trigonal MgCd₅S₃Se₃ [P3m1, No. 156] | SevenNet-0 (machine-learned potential) (remark: without LO-TO splitting) | highest zone-center phonon frequency: 318 cm⁻¹
hexagonal tantalum nitride [P-6m2, No. 187], lattice fixed to that of WN | PBE | elastic constant C33: 902.7 GPa | elastic constant C44: 272.9 GPa
hexagonal zirconium nitride [P6₃/mmc, No. 194] | PBEsol (remark: without LO-TO splitting) | highest zone-center phonon frequency: 460 cm⁻¹
rutile tin dioxide [P4₂/mnm, No. 136] | LDA (remark: without LO-TO splitting) | highest zone-center phonon frequency: 748 cm⁻¹ [expt.: highest zone-centre phonon = 773 cm⁻¹ (rutile (cassiterite), Raman)]
tetragonal Ba₄SrO₅ [I4/mmm, No. 139] | PBEsol (remark: doubtful) | mean electron effective mass: 0.53 electron masses
trigonal PbSiGe₂ [P3m1, No. 156], [0001] axis strained uniaxially by -2.25% | r2SCAN | mean transverse strain: 0.424 %
KFeSe2 [C2/c], +2% biaxial strain in the (001) plane | r²SCAN+rVV10 | largest spin moment on one atom: 3.344 μB [expt.: unstrained KFeSe2 (C2/c): ordered moment = 3 μB (for Fe, give or take 0.2)]
GaAl2BAs4 [Cm] | LDA | calculated band gap: 0.35 eV
cubic lead titanate [Pm-3m, No. 221] | r2SCAN (remark: doubtful) | mean electron effective mass: 0.72 electron masses
hexagonal CoCu [P-6m2, No. 187] | PBE | lattice constant a: 2.495 Å | lattice constant c: 4.251 Å | density: 8.872 g/cm³ | mean distance to the nearest neighbour: 2.495 Å
orthorhombic tin monosulfide [Pnma, No. 62], -0.8% (010) biaxial strain | PBEsol (remark: doubtful) | mean electronic relative permittivity: 19.48 | long-wavelength refractive index (mean over directions): 4.413 [expt.: SnS (Pnma): refractive index = 3.6 (single crystal, doped, infrared reflectivity); unstrained SnS (Pnma): electronic permittivity = 19 (single crystal, along b, 300 K, oscillator fit to polarised far-infrared reflectivity)]
tetragonal dicobalt silicide [I4/mmm, No. 139] | PBEsol | calculated band gap: 0.00 eV [expt.: Co2Si (Pnma): band gap = 0 eV (metallic, no gap)]
lutetium hafnate pyrochlore | PBEsol (remark: doubtful) | calculated band gap: 2.48 eV
SrZrO2Te [P4/mmm] | r²SCAN+D3(BJ) (remark: without LO-TO splitting) | highest zone-center phonon frequency: 331 cm⁻¹
antifluorite magnesium germanide [Fm-3m, No. 225] | optB88-vdW | calculated smallest direct gap: 1.029 eV [expt.: smallest direct gap = 1.64 eV (antifluorite, E0 transition at k = 0, tentative assignment, electroreflectance)]
tetragonal titanium disulfide [P4₂/nmc, No. 137], pressurized to 8 GPa | PBEsol | volume: 16.4 Å³ per atom [expt.: TiS2 (C2/m) at ambient pressure: volume = 39.12 Å³/atom (diffraction)]
Ti4Co7Ge6 [Im-3m], +2% uniaxial strain along [111], other dimensions held | PET-MAD-S 1.6 (machine-learned potential) | energy relative to the unstrained cell: 4.875 meV/atom | uniaxial stress, positive in tension: 5.899 GPa
WMoS₄, sheet, +0.75% in-plane biaxial strain | RPBE | electron affinity: 4.05 eV
monoclinic VSnSe₄ [P2/m, No. 10] | rVV10 | volume: 24.2 Å³ per atom
CdSn5S6 [Pm], +0.75% biaxial strain in the (010) plane | rVV10 | volume: 25.4 Å³ per atom
orthorhombic GaAlPAs [Pmm2, No. 25], +1% (001) biaxial strain | PBEsol | longest distance from P to its first shell of neighbours: 2.390 Å | strain normal to the (001) plane: -0.977 %
rhombohedral Pd₄Al₃Sn [R3, No. 146] | SCAN (remark: doubtful: it includes the strain energy of another functional's geometry) | formation energy: -0.89 eV per atom
InGaN2 [P-4m2], -3% biaxial strain in the (001) plane | PBE | energy relative to the unstrained cell: 15.32 meV/atom | mean in-plane stress, positive in tension: -6.100 GPa
monoclinic hafnium titanate [P2₁/c, No. 14], +2% [100] uniaxial strain, lateral dimensions fixed | PBEsol | energy relative to the unstrained cell: 4.518 meV/atom | uniaxial stress, positive in tension: 6.309 GPa